formula, symmetry, system, functional, V/N [Å³/atom], experimental value
Ni, Fm-3m, -, PBEsol, 10.4, volume = 10.94 Å³/atom (diffraction)
Tl2Ba2CuO6, Cmce, -0.8% biaxial strain in the (001) plane, PBE, 16.5, unstrained Tl2Ba2CuO6 (Cmce): volume = 15.87 Å³/atom (diffraction)
antifluorite dilithium oxide, -, -, rigid-ion Morse (force field), 8.2, volume = 8.26 Å³/atom (diffraction)
Sn3Si7C2, P3m1, -, PBE, 21.7, -
ZrWO5, I4mm, -, revPBE, 20.2, -
MoOs2Al, Fm-3m, -, MACE-MPA-0 (machine-learned potential), 14.2, -
Ti4NbN5, No. 12, ε_biax = +1.5% in the (100) plane, PBE, 10.0, -
fcc metallic silver, -, -, rev-vdW-DF2, 17.5, volume = 17.06 Å³/atom (diffraction)